InHgPSe [R3m] / r²SCAN / a: 4.237 Å / c: 21.17 Å / crystal density: 6.438 g/cm³ / mean NN distance: 2.538 Å
Sr₂Ra₂SiGe [P4̄m2], in the unit cell of Ba₂Sr₂SiGe / PET-MAD-S 1.6 (machine-learned potential) / elastic tensor component C44: 9.15 GPa / Hill-averaged Poisson ratio: 0.311 / longitudinal acoustic velocity (polycrystalline average): 3.209 km s⁻¹ / transverse acoustic velocity v_T in polycrystalline form: 1.679 km s⁻¹ / θ_D^el: 163.9 K
Pb₂BO₃Br [P321] / MACE-MPA-0 (machine-learned potential) / G_Hill: 14.07 GPa / isotropic Young's modulus in the Voigt–Reuss–Hill (VRH) scheme: 36.65 GPa / elastic tensor component C11: 68.14 GPa / elastic tensor component C12: 38.89 GPa / elastic tensor component C13: 12.93 GPa / elastic tensor component C33: 37.34 GPa
Cu2HgSnS4 [I-42m] / HSE / calculated electronic band gap: 0.7 eV [measured: band gap = 0.9 eV (powder, diffuse reflectance)]
GeH₃F [P2₁/c] / rev-vdW-DF2 / electron effective mass: 0.59 m_e
ordered Mg₀.₅Cd₀.₅S [P3m1], biaxial ε_∥ = +1%, (101̄0) plane / GLLB-SC / reciprocal of the direction-averaged inverse hole effective mass: 0.673 m_e
Al₂Ti₆O [P3̄m1], at 6 gigapascals / HSE / calculated electronic band gap: 0.0 eV
Al₂ZnB₆ [P6/mmm], P6/mmm site ordering, fraction of unlike pairs = 42% / SevenNet-0 (machine-learned potential) / ΔH_f: 0.1 eV per atom
FeAcLiH₆ [P3m1], -0.5% axial strain in the [0001] direction / HSE / calculated minimum vertical band gap: 2.820 eV / E_strained − E_unstrained: 0.105 meV per atom / tension-positive uniaxial stress: -0.505 GPa
Ba8Cu3Au3Zn2 [P1] / r2SCAN+SOC (remark: doubtful: it includes the strain energy of another functional's geometry) / E_rel (reference: Fmm2 ordering, 100% unlike pairs): 2.449 meV per atom
V₂W₅ [I4/mmm] / PET-OMat-S (machine-learned potential) / lowest zone-center optical phonon frequency (negative if imaginary): 70.39 cm-1
AgPdSr₂ [P2₁/m] / GGA-PBEsol / ΔH_f: -0.4 eV per atom